First-principles data

Q: What does HSE06 give for Cs2PoBrCl5 [I4mm, No. 107]?
A: The computed Eg^dir is 4.153 eV.

Q: What does HSE06 give for double perovskite Ba2LuNbO6?
A: The computed Eg^dir is 4.595 eV.

Q: What does GW (G0W0 from r2SCAN) give for Sn3GeO8 [P-4m2]?
A: The computed Eg^dir is 3.791 eV.

Q: What does r2SCAN give for LiAlSnS4 [I-4]?
A: The computed Eg^dir is 3.060 eV.

Q: What does r2SCAN give for ordered In0.75Al0.25P0.75As0.25 [Pmm2, No. 25]?
A: The computed Eg^dir is 1.264 eV.

Task: estimate the LMBJ result for ordered Ga0.75Al0.25N [Amm2, No. 38] (ε_[001] = +3%, uniaxial).
Answer: computed Eg^dir 3.224 eV
As measured, Ga0.75Al0.25N (alloy, P63mc) has a band gap of 3.95 eV (film, 106 nm, 300 K, spectroscopic ellipsometry).

Task: estimate the HSE06 result for rock-salt GaN (ε_[001] = +2%, uniaxial).
Answer: computed Eg^dir 3.842 eV
As measured, unstrained GaN (2H, P63mc) has a band gap of 3.39 eV (300 K).

Q: What does r2SCAN give for Sr2ScBiO6 [R-3, No. 148]?
A: The computed Eg^dir is 2.715 eV.

Task: estimate the r2SCAN result for ZnHfO3 [R3c] (+0.75% uniaxial strain along [1-100]).
Answer: computed Eg^dir 4.200 eV

Task: estimate the DD-r2SCANH result for chalcopyrite CuAlTe2.
Answer: computed Eg^dir 2.267 eV
In experiments on it, the band gap is 2.06 eV (chalcopyrite, 300 K).

Q: What does TASK give for Hg6S5Se [Pmm2, No. 25] (remark: doubtful: the gap is so narrow that the bands may be crossed or inverted)?
A: The computed Eg^dir is 0.142 eV.

Q: What does LDA give for Cs2LiAlF6 [P-3m1, No. 164]?
A: The computed Eg^dir is 7.535 eV.

Task: estimate the HSE06 result for Cs3KTe2 [P-4m2].
Answer: computed Eg^dir 2.592 eV

Task: estimate the vdW-DF2 result for CuAl2PSe2 [I-4m2, No. 119].
Answer: computed Eg^dir 0.884 eV

Q: What does HSE06 give for In2SnTe5 [P1]?
A: The computed Eg^dir is 1.350 eV.

Task: estimate the r2SCAN+D4 result for Cs2KRbCa4Sb4 [I4mm] (-1.5% uniaxial strain along [100], other dimensions held).
Answer: computed Eg^dir 1.953 eV